Calculated properties

Compound, Symmetry, System, Method, Remark, Result, experiment
Pd3In7, Im-3m, "Sb substituting for Pd, 1 in 12", PBEsol, -, electronic density of states near the Fermi level (within about 0.4 eV) 0.292 states/eV per atom, -
Ba3ZrTi2O9, Amm2, "neutral Ba vacancy (site 2 of 2), 30-atom cell", r2SCAN, -, mean radial shift ⟨Δr⟩ of the defect's first neighbours (negative if inward) 0.029 Å; maximum change in position of a host atom 0.100 Å, -
Hf2ZrTaS8, P2/m, "substitutional Bi on the Hf site (site 1 of 2), 1 in every 4 substituted", r2SCAN+D3(BJ), -, substitution energy E_sub 5.4 eV, -
NbPd2 (0 1 0) surface, Immm, 11.7 Å thin film, HSE03, -, electronic density of states near the Fermi level (within about 0.2 eV) 0.662 states/eV per atom, -
Zn7S4Se3, R3, "substitutional As on the Se site, 1 in every 6 substituted", N12, -, substitution energy E_sub 2.3 eV, -
ScBiO4, P2/c, "(001) surface, 5.3 Å film", PBEsol, -, surface energy per unit area 1.2 J/m², -
CsRbNiCl5, Imm2, -, r2SCAN, -, atomic volume 31 A^3/atom, -
CaMoO4, C2/c, "substitutional Re on the Mo site, 1 in every 4 substituted", PBEsol, -, total spin moment per cell 1 μB; maximum site-projected spin moment 0.378 μB, -
α-PbO2-type SnO2, -, -, HSE06, -, computed largest gap near EF 3.135 eV; computed HOMO-LUMO energy gap ΔEHL 3.135 eV, "SnO2 (Pbcn): band gap = 3.74 eV (film, optical transmission)"
Sn4Ge6SiC, Cm, -, optB86b-vdW, doubtful: it includes the strain energy of another functional's geometry, heat of formation 0.2 eV/atom, -
RuAl2, I4/mmm, "substitutional Ta on the Ru site, 1 in every 9 substituted", r2SCAN+rVV10, -, substitution energy E_sub 3.2 eV, -
RuCo2Cu, P4/mmm, "neutral Ru vacancy, 32-atom cell, from the pure elements", MS0, doubtful: it includes the strain energy of another functional's geometry, defect formation enthalpy ΔHf 1.9 eV, -